{"compound": "ZnS", "space_group": "P3m1, #156", "method": "r2SCAN meta-GGA", "V/N [Å^3/atom]": 20, "measured": "ZnS (8-layer polytype, P63mc): volume = 19.71 Å³/atom (diffraction)"}
{"compound": "Lu2O3", "space_group": "C2/m", "method": "r2SCAN meta-GGA", "remark": "without LO-TO splitting", "highest Γ-point phonon frequency [cm⁻¹]": 640, "measured": "Lu2O3 (Ia-3): highest zone-centre phonon = 612 cm⁻¹ (Raman)"}
{"compound": "Ba₂TaSnO₆", "space_group": "P4/mmm, #123", "system": "at 4 GPa", "method": "MACE-MPA-0 (machine-learned potential)", "V/N [Å^3/atom]": 14}
{"compound": "AuCNS", "space_group": "Pnnm", "method": "HSE06 hybrid DFT", "V/N [Å^3/atom]": 22}
{"compound": "Al₂BP₃", "space_group": "I-4m2, #119", "system": "+6.75% shear strain between [110] and [001]", "method": "PBEsol on HSE06 bands+SOC", "remark": "doubtful", "electron mobility averaged over all directions at 300 K [cm² V⁻¹ s⁻¹]": 454.1}
{"compound": "Ag₂ZrCl₆", "space_group": "R-3, #148", "system": "+2% biaxial strain in the (0001) plane", "method": "HSE06+D3(BJ)", "computed min. direct gap [eV]": 4.244, "E(ε) − E(0) [meV/atom]": 2.447, "mean in-plane stress σ_∥ (positive = tensile) [GPa]": 0.801}
{"compound": "Fe₂CoGe", "space_group": "P4/mmm, #123", "system": "+1% biaxial strain in the (100) plane", "method": "DFT (PBEsol)", "density of states N(E) averaged over approximately E_F ± 0.2 eV [states/eV per atom]": 0.853, "average Fermi velocity [10⁵ m/s]": 1.906, "spin polarization near the Fermi level [%]": -58.21, "max. atomic spin moment m_s [μ_B]": 2.310, "E(ε) − E(0) [meV/atom]": 0.529, "mean in-plane stress σ_∥ (positive = tensile) [GPa]": 0.808}
{"compound": "Mo₃Cu", "space_group": "Immm, #71", "system": "on the lattice of Mo3Ag", "method": "DFT (PBEsol)", "ρ(300 K) [micro-ohm cm]": 34}
{"compound": "YAlN₂", "space_group": "P3m1, #156", "system": "+1.5% uniaxial strain along [1-100]", "method": "GW (G0W0 from r2SCAN)", "computed min. direct gap [eV]": 3.454}
{"compound": "InB4P5", "space_group": "Imm2", "method": "r2SCAN meta-GGA", "formation energy from the elements [eV/atom]": -0.2}
{"compound": "LuSc₃O₆", "space_group": "R3, #146", "system": "on the lattice of LaSc3O6", "method": "DFT (PBEsol)", "static dielectric constant": 23}
{"compound": "YSc4InN6", "space_group": "P-3m1", "method": "DFT-LDA", "remark": "doubtful: the gap is so narrow that the bands may be inverted", "reciprocal of the direction-averaged inverse hole effective mass [m_0]": 0.387}